Simulation summary

| crystal | symmetry | case | method | remark | result | expt. |
|---|---|---|---|---|---|---|
| RbIrSi | P4/nmm | - | r2SCAN, from the Fermi surface | - | r2SCAN mean plasma frequency ωp 2.05 eV | - |
| Ca3Ga2Si3O12 garnet | - | - | r²SCAN | - | theoretical Kane energy parameter of the lowest vertical band-to-band transition 0.00 eV | - |
| CaBe2Ge2-type PrNi2As2 | - | - | r²SCAN | - | shear modulus G 59 GPa; Young's modulus E 154 GPa | - |
| monoclinic BaSr2Sn3O9(101) slab | C2 | - | r2SCAN+rVV10 | - | surface energy per unit area 1.47 J/m2 | - |
| Pb2TeSe | R-3m | - | r2SCAN with the gap of HSE06, with independent particles | - | film k at 248 nm 2.26; film refractive index at 248 nm 0.75 | - |
| cubic ordered ZnSe0.75S0.25 | P-43m | temperature: 300 | r2SCAN+rVV10 | - | r2SCAN Boltzmann-transport lattice thermal conductivity κl along the best-conducting direction at 300 K 17.80 W m⁻¹ K⁻¹; isotope-pure κph at T = 300 K, averaged over directions (BTE, r2SCAN) 18.49 W m⁻¹ K⁻¹; four-phonon scattering fraction for heat-carrying modes at 300 K from the Boltzmann transport equation with r2SCAN 15.0 %; Λ50 at 300 K (phonon BTE, r2SCAN) 278.2 nm; κL along a at 300 K (BTE, r2SCAN) 17.80 W m⁻¹ K⁻¹; b-axis κl at T = 300 K obtained by solving the BTE with the r²SCAN functional 17.80 W m⁻¹ K⁻¹ | - |
| orthorhombic Ta3O7F | Cmmm | - | r2SCANh | - | optical dielectric constant 4.80; lowest zone-centre optical mode frequency -56 1/cm; maximum phonon frequency ω_max at Γ (with NAC) 982 1/cm | - |
| Sc2InO | P63/mmc | temperature: 300, mass of: In, mass: 45.0 | Boltzmann equation in r2SCAN, with In's mass set to 45 | - | mean relative phonon linewidth at 300 K (BTE, r2SCAN, one element's mass changed) 0.69 %; wave-like tunneling fraction of the lattice thermal conductivity at 300 K from the Boltzmann transport equation in r2SCAN with the mass of one element altered 0.83 %; Γ_4ph/Γ_total of heat-carrying phonons at 300 K (r2SCAN, BTE, mass of one element changed) 9.4 %; phonon mean free path at 50% cumulative lattice thermal conductivity at 300 K (BTE, r2SCAN, one element's mass changed) 24.8 nm | - |
| tetragonal ordered Mg0.2Hg0.4Cd0.4Te(001) slab | I-4m2 | - | r2SCAN+rVV10 | may be polar | surface energy per unit area 1.06 J/m2 | - |
| Bi4SnS7 | P-3m1 | - | HSE06+D3 | - | theoretical smallest direct band-gap energy Eg,dir 0.95 eV; density ρ 6.65 g/cc; decomposition energy (negative if stable) 57 meV per atom | - |
| In4BiAs3 | P-43m | - | r2SCAN+rVV10 | - | ΔEf -0.24 eV per atom | - |
| rhombohedral Tm4BS3 | R-3m | - | r²SCAN | - | density ρ 8.27 g/cc; electronic density of states at the Fermi level N(EF) 0.35 per eV per atom | - |
| cubic AcPtAl | P213 | - | r²SCAN | - | density ρ 9.68 g/cc; decomposition energy (negative if stable) -47 meV per atom; cohesive energy per atom 5.38 eV per atom; electronic density of states at the Fermi level N(EF) 0.33 per eV per atom | - |
| BeTe | F-43m | - | r2SCAN, Reuss's bound at 300 K | - | r2SCAN Reuss-averaged bulk modulus at 300 K 57.0 GPa | bulk modulus = 66.8 GPa (zinc blende (B3), powder, 300 K) |
| Na3Cu3P2 | R-3m | - | r²SCAN | - | κL along a at 300 K (BTE, r2SCAN) 1.55 W m⁻¹ K⁻¹; b-axis κl at T = 300 K obtained by solving the BTE with the r²SCAN functional 1.55 W m⁻¹ K⁻¹; κL,c(300 K) from DFT (r2SCAN) + phonon BTE 1.23 W m⁻¹ K⁻¹; Λ50 at 300 K (phonon BTE, r2SCAN) 10.3 nm; isotope-pure κph at T = 300 K, averaged over directions (BTE, r2SCAN) 1.45 W m⁻¹ K⁻¹; four-phonon scattering fraction for heat-carrying modes at 300 K from the Boltzmann transport equation with r2SCAN 22.5 % | - |
| SrCoRuO5 | C2/c | - | HSE | - | theoretical VBM–CBM gap 1.60 eV | - |
| zircon ScVO4 | - | - | a calculation of effective masses (r2SCAN on HSE06's structure, without spin-orbit coupling) | - | abs(Ec↑ − Ec↓) 0.00 eV; interband spacing to the next-higher band at the electron band edge 0.89 eV; minimum splitting between the top two valence bands near the VBM 0.17 eV; mh* along the lightest direction 3.06 m_0; effective hole mass mh* along the direction of largest mass 6.13 m_0; splitting between the spin-up and spin-down valence band maxima 0.00 eV | - |
| orthorhombic YZr3Ir2 | Pmc21 | - | r²SCAN | - | volume per atom 21.4 Å3/atom | - |
| tetragonal YPd2Si2 | I4/mmm | - | GGA-PBEsol | - | ΔEf -1.02 eV per atom | - |
| rhombohedral CoNiSi4 | R-3m | - | r²SCAN | - | magnetic moment per atom 0.00 Bohr magnetons per atom | - |
| BaH(OH) | Pnma | - | r²SCAN | - | volume per atom 14.0 Å3/atom | - |
| orthorhombic LaTa2SbO9 | Cmcm | - | r2SCAN+D4 | - | shear modulus G 56 GPa; Young's modulus E 150 GPa | - |
| rhombohedral LiCa2Al3 | R-3m | - | r²SCAN | - | magnetic moment per atom 0.00 Bohr magnetons per atom | - |
| orthorhombic Mg2GaAsN4 | Pmn21 | temperature: 500 | HSE | - | HSE06 lattice thermal conductivity κ_lat in the c direction at 500 K from the phonon Boltzmann equation 35.34 W m⁻¹ K⁻¹ | - |
| monoclinic NaBaSbS3 | P21/c | - | r²SCAN | - | κL along a at 300 K (BTE, r2SCAN) 1.04 W m⁻¹ K⁻¹; b-axis κl at T = 300 K obtained by solving the BTE with the r²SCAN functional 0.91 W m⁻¹ K⁻¹; κL,c(300 K) from DFT (r2SCAN) + phonon BTE 1.02 W m⁻¹ K⁻¹; Λ50 at 300 K (phonon BTE, r2SCAN) 19.2 nm; isotope-pure κph at T = 300 K, averaged over directions (BTE, r2SCAN) 1.01 W m⁻¹ K⁻¹; four-phonon scattering fraction for heat-carrying modes at 300 K from the Boltzmann transport equation with r2SCAN 8.6 % | - |
| Cu3Mg2SbO6 | R-3c | - | r²SCAN | - | theoretical VBM–CBM gap 1.43 eV | - |
| triclinic Ag2HgGeTeSe3(101) slab | P1 | - | r²SCAN | - | surface energy per unit area 0.21 J/m2 | - |
| monoclinic EuGd2Te4 | P2/m | - | HSE | - | theoretical VBM–CBM gap 0.70 eV | - |
| Ni3Sn | P63/mmc | - | GGA-PBEsol | - | magnetic moment per atom 0.00 Bohr magnetons per atom | - |
| rhombohedral In7Te10 | R32 | - | r2SCAN+rVV10 | - | bulk modulus B0 20 GPa | - |
| Pb2Sb2O7 | Ima2 | (011) surface | r²SCAN | may be polar | surface energy per unit area 1.01 J/m2 | - |
| orthorhombic Na2PtS2 | Cmc21 | - | r2SCAN+rVV10 | - | fully quasi-harmonic mean linear thermal expansivity at T = 300 K computed with r2SCAN 23.2 ppm/K; proportion of the positive part of the thermal expansion coefficient α at 300 K cancelled by phonons with Grüneisen parameter γ < 0, from the r2SCAN functional 0.00 %; minimum principal CTE α_min at 300 K (r2SCAN) 5.8 ppm/K; largest principal thermal expansion coefficient at 300 K calculated with r2SCAN 29.4 ppm/K | - |